Computed values

Formula	Space group	Case	Theory	Result	expt.
AcNiO3	Pm-3m	double counting: following, kelvin: 600	PBEsol+DMFT at 600 K, paramagnetic	paramagnet's gap by DMFT 0.0 eV; mass enhancement by DMFT 2.7; electronic heat capacity coefficient γ by DMFT, per formula unit 8.0 mJ/(mol K²); paramagnet's largest lasting local moment along one axis by DMFT 0.5 μB; largest instantaneous local moment along one axis by DMFT 1.35 μB	-
AgS2	Pnnm	-	PBE	net moment 0.0 μB per atom	-
LiCoF4	P21/c	-	PBE	volume 11 Å³ per atom	volume 10.65 Å³/atom (diffraction)
CaAu2Zn	Cmcm	-	r2SCAN	volume 20 Å³ per atom	-
Cr3VO6	R3	gap: own, wavelength: 589, thickness: 500	r²SCAN+U with independent particles and r²SCAN+U's gap	electronic permittivity by independent particles 6.20	-
Mn4TaS8	P3m1	-	r2SCAN	volume 19 Å³ per atom	-
EuMnCl4	Cmcm	-	PBE	net moment 0.3 μB per atom	-
CsCuMnF6	P-1	-	r²SCAN+U	largest atomic moment 3.32 μB; magnetisation 0.25 T; lead of parallel spins over the best other order -22 meV per magnetic atom	-
CuBr	R3m	-	HSE06	theoretical band gap 2.3 eV	CuBr (F-43m): band gap 3.08 eV (direct)
CeNiGa2	Cmmm	-	r2SCAN	density 7.40 g/cm³; cohesive energy 4.22 eV/atom; states at Fermi level 0.87 per eV per atom	-
Co5Se6	R-3	double counting: fixed, kelvin: 600	PBEsol+DMFT at 600 K with a fixed double counting	magnetic ions' share of the states at the poorer edge of the gap by DMFT, taken as 0 if there is no gap or a wide band sets it 0.0 %	-
Cs2Se	P4/mmm	-	HSE06	theoretical band gap 1.7 eV	-
MnInGaS4	P3m1	-	r2SCAN	volume 22 Å³ per atom	-
Ca2Co3Zn6Al8	R-3m	-	r2SCAN	energy of formation -0.3 eV per atom	-
CuAu-I-type MnPt	-	-	r2SCAN	density 14.13 g/cm³; cohesive energy 5.21 eV/atom; states at Fermi level 0.088 per eV per atom	-
modderite (CoAs)	-	-	r2SCAN	theoretical band gap 0.0 eV	band gap 0 eV (metallic, no gap)
CrVF4	C2/m	-	r2SCAN	theoretical least direct gap 1.49 eV	-
Mn4AsCl5	P2/m	-	r²SCAN+U+rVV10	volume 24 Å³ per atom	-
Ba2MnCd2As2O2	I4/mmm	-	r2SCAN	largest atomic moment 4.08 μB; magnetisation 0.00 T; lead of parallel spins over the best other order -37 meV per magnetic atom	-
Cu11S8	R3m	-	r2SCAN	energy of formation -0.2 eV per atom	-
BiIrSe	R3	-	a Pourbaix diagram (r²SCAN+rVV10, with tabulated energies of ions and oxides)	largest share of its atoms other than O and H that dissolve or leave as gas at pH 7 from −0.7 to 0.7 V 33 %; volume of the solids with oxygen that it turns into where it is least stable at pH 7 from −0.7 to 0.7 V, over its own 0.0; largest driving force to decompose in water at pH 7 from −0.7 to 0.7 V 0.40 eV per atom	-
scheelite-type YCrO4	-	-	HSE06	narrowing of the HSE06 gap on aligning the spins 0.27 eV; HSE06 gap with parallel spins 1.91 eV	-
LiGdSn2	Cmcm	-	r2SCAN	largest atomic moment 7.18 μB; magnetisation 0.00 T; size of the spin polarisation at Fermi level 0.0 %; lead of parallel spins over the best other order -14 meV per magnetic atom	-
Ba3HfRe2O9	P-3m1	-	r2SCAN	volume 14 Å³ per atom	-
PdO(OH)	P21	-	HSE06	theoretical band gap 1.1 eV	-
AgAl3Te5	P-4	-	r²SCAN+rVV10	density 4.97 g/cm³; energy above competing phases 101 meV/atom; cohesive energy 3.36 eV/atom	-
CuMn2ScSe4	P42/nmc	-	PBE	energy of formation -0.8 eV per atom	-
ScFe6Sn6	P6/mmm	-	PBE	theoretical band gap 0.0 eV	-
Na2Se	I41/acd	-	r²SCAN+rVV10	energy of formation -1.2 eV per atom	Na2Se (cubic, Fm-3m): formation enthalpy -343 kJ/mol (298 K)
Y2RuIrGa2	Pmn21	-	PBE	energy of formation -0.7 eV per atom	-
ordered Ba0.5Sr0.5F2	R-3m	-	vdW-DF3-opt2	theoretical band gap 6.5 eV	-
Mn3Fe2Ga2	I4/mmm	-	r2SCAN	volume 13 Å³ per atom	-